Calculated properties

Ca2 Se4 Sr1 Y1 (P2/m), neutral Ca vacancy (site 2 of 2), 32-atom cell; r2SCAN; DOS within ~0.4 eV of EF 0.204 states/eV per atom
Au1 Pt5 Zn2 (Pbam); SOGGA; DOS within ~0.4 eV of EF 0.755 states/eV per atom
Co1 V1 (Pm-3m), (110)-oriented surface, 12.1 Å film; r2SCAN (remark: doubtful); net magnetization 0.57 μ_B/atom
Sc2CrH6 (Fm-3m); HISS; computed min. direct gap 1.845 eV
ZrSe2 (R-3m), sheet, 2 layers; HSE06+D3; computed min. direct gap 1.876 eV; harmonic average of the effective mass of holes over crystal directions 0.196 m_0; vs expt.: bulk ZrSe2 (P-3m1): smallest direct gap 1.61 eV
B2 Cr2 Ni1 (P4/mbm), substitutional N impurity at the B site, 1 in 16; r2SCAN; unit-cell edge length a 5.366 angstrom; c 2.979 angstrom; d_avg (doped site to nearest atom) 1.638 angstrom; atomic volume change ΔΩ/Ω0 -0.153 %
TaRu3, (0001) film, about 9 Å thick, with Co for the outermost Ru; r2SCAN (remark: doubtful); WF 4.55 eV
C3 Ti2 V1 (I4/mmm), (100)-oriented surface, 4.5 Å film; PBEsol+DMFT; computed energy band gap 0.00 eV
Mn2Co3Si (Cmmm), (010) surface, 17.9 Å film; HSE06; WF 4.55 eV
In5 N6 Sc1 (P3m1), neutral In vacancy (site 5 of 5), 36-atom cell; r2SCAN; mean outward NN displacement Δr around the defect 0.271 angstrom; largest host-atom relaxation distance 0.289 angstrom
S3 Se1 Sn1 Zr1 (Pmn2₁), 2D sheet, 5 layers; HSE06+D3; cleavage energy Ecl 0.24 J/m^2
Ba1 Ge3 Pt1 (I4mm), substitutional Pd impurity at the Pt site, 1 in 5; optB88-vdW; DOS within ~0.4 eV of EF 0.348 states/eV per atom
Ag2 Cr3 S8 Ta1 (P2/m); SOGGA (remark: not the ground state); largest local magnetic moment (spin contribution) 2.836 Bohr magnetons
La1 Mg1 Si2 (I4₁/amd), (110)-oriented surface, 7.6 Å film; vdW-DF (remark: doubtful); DOS within ~0.2 eV of EF 0.362 states/eV per atom
Ge1 Mn1 Ni4 (C2/m), (100)-oriented surface, 3.7 Å film; HSE06; spin polarization around the Fermi energy -21.14 %; largest local magnetic moment (spin contribution) 3.952 Bohr magnetons
S2 Sn1 Sr1 (Cm), (010)-oriented surface, 5.9 Å film; PBEsol; γ_surf 0.26 J/m^2
cubic CaSiO₃ perovskite (Pm-3m), substitutional Y impurity at the Ca site, 12.5% Y; HSE06 (remark: doubtful: the cell's symmetry or starting geometry may have kept it from a lower structure); computed largest gap near EF 5.439 eV
CaTi2O4 (Cmcm), Lu substituting for Ca, 1 in 6; r2SCAN; DOS within ~0.4 eV of EF 0.434 states/eV per atom
ZrS3 (P21/m), Mg substituting for Zr, 1 in 8; HSE06+D3(BJ) (remark: doubtful: the cell isn't fully relaxed); computed largest gap near EF 0.946 eV; computed electronic gap between occupied and empty levels 0.946 eV; total magnetization of the cell 2 Bohr magnetons; largest local magnetic moment (spin contribution) 0.294 Bohr magnetons; vs expt.: undoped ZrS3 (P21/m): band gap 2.0 eV (roughly, at an unstated temperature)
SrCa3Zr4O12 (P-42m); TM (remark: doubtful); harmonic average of the effective mass of holes over crystal directions 0.855 m_0
D019 Fe₃Ga, (10-10)-oriented surface, 13.2 Å film; GAM; WF 4.41 eV
Ba1 Sr4 Zn1 (P4/mmm); r2SCAN+SOC; DOS within ~0.2 eV of EF 1.276 states/eV per atom
Fe1 Mn2 Ni3 Pd2 (P2/m); PBEsol (remark: not the ground state); heat of formation 0.03 eV/atom
Bi2 In3 O4 Sc1 (Amm2); r2SCAN (remark: doubtful: the cell and its end members may not have kept one structure); excess enthalpy over a mechanical mixture of I4/mmm Sc₂BiO₂ and I4/mmm In₂BiO₂ 4.972 meV atom⁻¹
Be1 O1 Se1 (P2₁3); AK13; harmonic average of the effective mass of holes over crystal directions 0.941 m_0
Ag4 Al3 (C2/m); r2SCAN; DOS within ~0.2 eV of EF 0.282 states/eV per atom
C1 N1 Nb1 Zr1 (P3m1), neutral interstitial N, 36-atom cell, from the pure elements; r2SCAN; defect formation enthalpy ΔHf 2.83 eV
Ag1 Ru5 Y6 (Immm), (001)-oriented surface, 21.5 Å film; PBEsol; DOS within ~0.2 eV of EF 0.694 states/eV per atom
Ni2In3 (P-3m1), Fe substituting for In (11-fold site), 1 in 18; LDA (remark: doubtful); total magnetization of the cell 3.381 Bohr magnetons
Al2 Au10 Sr1 (P-1), substitutional Pd impurity at the Au site (next to 2 Al, 7 Au and 1 Sr), 1 in 20; r2SCAN; unit-cell edge length a 5.518 angstrom; unit cell dimension b 6.722 angstrom; c 7.707 angstrom; average distance from the dopant site to its 10 nearest neighbors 2.916 angstrom; atomic volume change ΔΩ/Ω0 -0.712 %
TaAlB (Cmcm), (001) surface, 7.7 Å film; v2-sregTM; DOS within ~0.2 eV of EF 0.351 states/eV per atom
Ir4 Sr1 Y1 (F-43m), substitutional Na impurity at the Sr site, 1 in 4; BLYP (remark: doubtful: it includes the strain energy of another functional's geometry); substitution energy 0.54 eV